Computed values

According to DFT-r2SCAN, Na3V6N11 [P4bm, no. 100] (-3% uniaxial strain along [100], other dimensions held) has a nearest-neighbor distance averaged over all atoms of 1.890 angstrom, a min. N–1NN distance of 1.752 angstrom and a d_max from N to its first coordination shell of 1.860 angstrom.
According to DFT-PBEsol, TaNbGe2Si4 [Pmmm, no. 47] (at 2.5 GPa) has a density of states within about 0.2 eV of the Fermi energy of 0.395 states/eV per atom.
At the PET-OMAD-S (machine-learned potential) level, GaBAs2 [P-4m2, no. 115] (on the lattice of AlBAs2) shows a bulk modulus K of 87 GPa.
At the WC level, MoSi2C3 [P3m1, no. 156] shows a density of states within about 0.4 eV of the Fermi energy of 0.343 states/eV per atom.
At the DFT-PBEsol level, NiO [R-3m] shows a G_VRH of 77.06 GPa, a Young's modulus (Voigt–Reuss–Hill average) of 207.4 GPa, an elastic tensor component C11 of 325.1 GPa, an elastic tensor component C12 of 166.6 GPa, an elastic tensor component C13 of 186.7 GPa and an elastic tensor component C33 of 288.8 GPa. In the lab, NiO (R-3m) shows a shear modulus of 89.5 GPa (trigonal, single crystal, 300 K, Hill average from single-crystal constants, ultrasonic pulse) and a Young's modulus of 231.9 GPa (single crystal, 298 K, Voigt-Reuss-Hill average of measured pseudocubic elastic constants).
According to SCAN, TmNi2Si2 [I4/mmm, no. 139] (remark: doubtful) has a density of states within about 0.2 eV of the Fermi energy of 1.198 states/eV per atom and a near-EF spin polarization of -46.56 %.
At the rSCAN level, Mo2SSe2Te [P3m1, no. 156] (+0.75% biaxial strain in the (0001) plane) shows a direction-averaged hole mass mh (harmonic mean) of 0.889 m₀.
According to PBE+D3(BJ), γ-dimagnesium silicate (remark: without LO-TO splitting) has a maximum zone-center phonon frequency (no LO-TO splitting) of 794 1/cm. As measured, it has a highest zone-centre phonon of 834 cm⁻¹ (Raman).